Computed values

orthorhombic Ti2WAl3 (space group Cmmm) by DFT-PBEsol → enthalpy of formation -0.30 eV atom⁻¹
Au2Ni2SnSb (space group I4mm) by DFT (r2SCAN) → enthalpy of formation -0.05 eV atom⁻¹
CdFe2SiP (space group I4mm) by DFT (r2SCAN) → enthalpy of formation -0.03 eV atom⁻¹
rhombohedral Li2Si (space group R-3m) by MACE-MPA-0 (machine-learned potential) → enthalpy of formation -0.22 eV atom⁻¹
rhombohedral GaAl3AsSb3 (space group R3m) by PET-OMAD-S (machine-learned potential) → enthalpy of formation -0.17 eV atom⁻¹
SnPb2CGe2 (space group I-4m2) by DFT-PBEsol → enthalpy of formation 0.71 eV atom⁻¹
monoclinic La2ScIn3Te6 (space group Cm) by PET-OMat-S (machine-learned potential) → enthalpy of formation -0.98 eV atom⁻¹
tetragonal ordered K1.5Na0.5S (space group P-4m2) by DFT (r2SCAN) → enthalpy of formation -1.23 eV atom⁻¹
orthorhombic InGa3AlAs5 (space group Imm2) by PET-OMat-S (machine-learned potential) → enthalpy of formation -0.33 eV atom⁻¹
trigonal TiHf3SSe7 (space group P3m1) by HSE06+D3(BJ) → enthalpy of formation -1.51 eV atom⁻¹
Cu3HgAl8 (space group Pm-3m) by hybrid DFT (HSE06) → enthalpy of formation -0.10 eV atom⁻¹
MgGeSb2 (space group I-42d) by DFT (LDA) (remark: doubtful: it includes the strain energy of another functional's geometry) → enthalpy of formation -0.05 eV atom⁻¹
tetragonal RbZn4P2As (space group P4/mmm) by DFT-PBEsol → enthalpy of formation -0.27 eV atom⁻¹
Au2CdGeS3Se (space group Cm) by r2SCAN+SOC (remark: doubtful: it includes the strain energy of another functional's geometry) → enthalpy of formation -0.28 eV atom⁻¹
monoclinic Au2B2STe2Se (space group C2) by DFT (r2SCAN) → enthalpy of formation 0.07 eV atom⁻¹
rhombohedral Ta3N2 (space group R-3c) by hybrid DFT (HSE06) → enthalpy of formation -1.04 eV atom⁻¹
tetragonal ordered W0.4Mo0.6 (space group I4/mmm) by hybrid DFT (HSE06) → enthalpy of formation 0.00 eV atom⁻¹
orthorhombic GeNb3C3Sn (space group Amm2) by PET-MAD-S 1.6 (machine-learned potential) → enthalpy of formation 0.37 eV atom⁻¹
Au2CuZn4 (space group R-3m) by rev-vdW-DF2 (remark: doubtful: it includes the strain energy of another functional's geometry) → enthalpy of formation -0.14 eV atom⁻¹
rhombohedral CaZrO3 (space group R3c) by DFT (r2SCAN) → enthalpy of formation -3.59 eV atom⁻¹ [experimental value: CaZrO3 (Pnma): formation enthalpy -1776 kJ/mol (powder, 298.15 K, hydrofluoric acid solution calorimetry)]
orthorhombic Rh2AuZn3 (space group Cmmm) by SevenNet-l3i5 (machine-learned potential) → enthalpy of formation -0.38 eV atom⁻¹
tetragonal SrPdP (space group I4_1md) by DFT (r2SCAN) → enthalpy of formation -1.11 eV atom⁻¹
Pb2Sn2S3Se (space group Cm) by hybrid DFT (HSE06) → enthalpy of formation -0.46 eV atom⁻¹
trigonal Ag2LaAs2 (space group P-3m1) by DFT (r2SCAN) → enthalpy of formation -0.67 eV atom⁻¹